DFT results

When WZn3N4 in I-42m ((100) in-plane biaxial strain of -3%, no out-of-plane cell relaxation) is calculated with HSE06 hybrid DFT, the computed E_gap is 3.3 eV. When unstrained WZn3N4 (Pmn21) is measured, the band gap is 4.0 eV (powder, diffuse reflectance).